Calculated properties

crystal; space group; case; experimental value; method; volume [Å³ per atom]
ZnSe; -; +2% uniaxial strain along [111]; unstrained ZnSe (F-43m): volume 22.76 Å³/atom (diffraction); MACE-MPA-0 (machine-learned potential); 24
MoNbGe₂Si₂; #22; -; -; CHGNet 0.3.0 (machine-learned potential); 15
GaInY₂O₆; #187; -; -; r²SCAN; 13
ordered Hf₀.₅Zr₀.₅O₂; #11; +1% biaxial strain in the (001) plane; -; GGA-PBEsol; 11